Computed values

At the DFT-LDA level, trigonal Sn$_3$S$_5$Se (P3m1, trigonal) (remark: doubtful: it includes the strain energy of another functional's geometry) shows an E$_f$ of -0.48 eV/atom.
At the PET-MAD-S 1.6 (machine-learned potential) level, rhombohedral Sn$_2$Si$_3$Ge$_5$ (R3m, rhombohedral) shows an E$_f$ of 0.07 eV/atom.
According to PET-OMat-S (machine-learned potential), trigonal InB$_3$N$_2$P$_2$ (P3m1, trigonal) (remark: doubtful: it includes the strain energy of another functional's geometry) has an E$_f$ of -0.03 eV/atom.
According to r²SCAN, rhombohedral Sn$_2$SeTe (R$\bar{3}$m, rhombohedral) (remark: doubtful: it includes the strain energy of another functional's geometry) has an E$_f$ of -0.33 eV/atom.
According to GGA-PBE, monoclinic Zn$_2$CdMg$_3$Te$_6$ (Pm, monoclinic) has an E$_f$ of -0.65 eV/atom.
At the GGA-PBE level, orthorhombic Mn$_2$Nb$_2$TaSc (Imm2, orthorhombic) (remark: doubtful: it includes the strain energy of another functional's geometry) shows an E$_f$ of 0.00 eV/atom.
At the PET-OMat-S (machine-learned potential) level, monoclinic Ni$_3$PdGe$_4$ (Pm, monoclinic) shows an E$_f$ of -0.31 eV/atom.
At the GGA-PBEsol level, TiTa (Pm-3m) shows an E$_f$ of 0.11 eV/atom.
According to GGA-PBEsol, AgHgBiS3 (Cc) has an E$_f$ of -0.21 eV/atom.
According to SevenNet-l3i5 (machine-learned potential), cubic Sc$_4$ZnCdO$_8$ (F$\bar{4}$3m, cubic) has an E$_f$ of -2.87 eV/atom.
At the GGA-PBE level, orthorhombic MnMgCa (Pnma, orthorhombic) shows an E$_f$ of 0.30 eV/atom.
According to DFT-LDA, monoclinic Cr$_2$Cl$_5$ (C2/c, monoclinic) has an E$_f$ of -1.13 eV/atom.
At the r²SCAN level, Cs3Bi (Fm-3m) shows an E$_f$ of -0.49 eV/atom.
According to GGA-PBEsol, rhombohedral MnCdSeTe (R3m, rhombohedral) (ferromagnetic) has an E$_f$ of -0.24 eV/atom.
At the r²SCAN level, trigonal In$_2$Au$_3$ (P$\bar{3}$m1, trigonal) (remark: doubtful: it includes the strain energy of another functional's geometry) shows an E$_f$ of -0.21 eV/atom.
At the BLYP level, orthorhombic HfZrSiGe (Pmm2, orthorhombic) (remark: doubtful: it includes the strain energy of another functional's geometry) shows an E$_f$ of -0.30 eV/atom.
At the DFT-LDA level, Li3AlAs2Mo2O14 (P-1) (remark: doubtful: it includes the strain energy of another functional's geometry) shows an E$_f$ of -2.21 eV/atom.
According to revPBE, tetragonal NbRuCa$_2$O$_6$ (I4/m, tetragonal) has an E$_f$ of -2.41 eV/atom.
At the GGA-PBEsol level, Mn3ZnC (Pm-3m) shows an E$_f$ of -0.05 eV/atom.
According to vdW-DF-cx, Li3In2 (P-3m1) has an E$_f$ of -0.16 eV/atom. In experiments on Li3In2 (R-3m), the formation enthalpy is -130.5 kJ/mol (298 K, solution calorimetry in liquid tin).
According to GGA-PBE, rhombohedral GaInLa$_2$O$_6$ (R3, rhombohedral) (remark: doubtful: it includes the strain energy of another functional's geometry) has an E$_f$ of -2.43 eV/atom.
At the rSCAN level, IrMnO4 (Cmmm) (remark: not the ground state; doubtful: it includes the strain energy of another functional's geometry) shows an E$_f$ of -1.47 eV/atom.
According to DFT-LDA, trigonal Ta$_3$C$_2$Si (P$\bar{3}$m1, trigonal) has an E$_f$ of -0.51 eV/atom.
According to MACE-MPA-0+D3(BJ) (machine-learned potential), trigonal Al$_2$ZnSiO$_6$ (P$\bar{3}$m1, trigonal) has an E$_f$ of -2.54 eV/atom.